Compound	Space group	observed	Theory	Result
Mg₂Pd₈Bi	Immm	-	r2SCAN meta-GGA	Drude plasma energy ħΩ_p 4.20 eV; rms band velocity at the Fermi level 5.81 ×10⁵ m/s; bulk resistivity × electron mean free path 17.2 ×10⁻¹⁶ Ω m²; plasma frequency along the direction where it is lowest 3.75 eV; largest principal value of ωp 4.66 eV; product of bulk resistivity and mean free path (ρ0λ) along the optimal axis 15.1 ×10⁻¹⁶ Ω m²
LaZr₂Rh₂	I4/mmm	-	r2SCAN meta-GGA	interband part of Im ε(ω) at a photon energy of 3 eV 15; interband part of Im ε(ω) at a photon energy of 5 eV 11
ScPt₂	C2/m	-	r2SCAN meta-GGA	elastic constant C46 6.0 GPa
SbP₅O₁₅	P2₁/m	-	r²SCAN+rVV10	enthalpy of formation -2.01 eV/atom
La2NiCu3As4	P-4m2	-	r2SCAN meta-GGA	band center ε_3d − EF of occupied Cu states -3.67 eV; 4s-projected electron count per As site in the occupied bands 1.6; band center ε_4s − EF of occupied As states -11.56 eV; 4p-projected electron count per As site in the occupied bands 3.8; band center ε_4p − EF of occupied As states -3.92 eV
RbIn₂AcCl₆	R3	-	r²SCAN+rVV10 shifted to the HSE06 gap	photon energy at which the direct absorption coefficient reaches 1 μm⁻¹ 4.28 eV; calculated absorption threshold measured from the band-gap energy 0.13 eV; photon energy at which the direct absorption coefficient reaches 10 μm⁻¹ 4.47 eV; optical absorption coefficient for vertical transitions at a wavelength of 589 nm 0.00 per μm; theoretical maximum power conversion efficiency of a 0.5 μm thick solar cell from direct absorption 0.0 %
MgGa₂S₄	I4̄	-	r²SCAN + SOC	energy separation between the VBM and the split-off band 0.078 eV; magnitude of the valence-band spin splitting 7 meV; valence-band spin-splitting strength αv 0.14 eV Å; conduction-band spin splitting Δc 0.00 meV
ScZr₅N₄	C2/m	-	r2SCAN meta-GGA	ρ × λ (worst axis) 38.6 ×10⁻¹⁶ Ω m²
Y₄HfP₅	I4/mmm	-	r2SCAN meta-GGA	compression modulus 100 GPa
AlW₂MoO₈	P2/c	-	r²SCAN+U	elastic constant C46 0.7 GPa
RbEuSb	P4/nmm	-	r²SCAN + SOC	spin-only saturation magnetization μ₀M_s 0.63 T
Ca₃Au₇Si₄	Imm2	-	r2SCAN meta-GGA	real relative permittivity (n² − k²) at 633 nm -1.0; imaginary part of the dielectric constant at a wavelength of 633 nm 21
BaSrRhP	Amm2	-	r²SCAN+rVV10	lightness in the CIE L*a*b* color space 74; CIELAB red-green coordinate a* 3; yellowness (b*) 6; chroma C* 6
Li₃YBi₂	P3̄m1	-	r2SCAN meta-GGA	σ_abs/V for a small spherical nanoparticle in water at λ = 400–700 nm 10 μm²/μm³; σ_abs/V for a small spherical nanoparticle in water at λ = 700–1350 nm 1.6 μm²/μm³
K₂B₂Se₇	C2/c	volume 25.83 Å³/atom (diffraction)	r²SCAN+rVV10	cell volume per atom 25.8 Å^3/atom
La4CuAl3	P4/mmm	-	r2SCAN meta-GGA	shortest La–Cu distance 3.18 Å; shortest La–Al distance 3.27 Å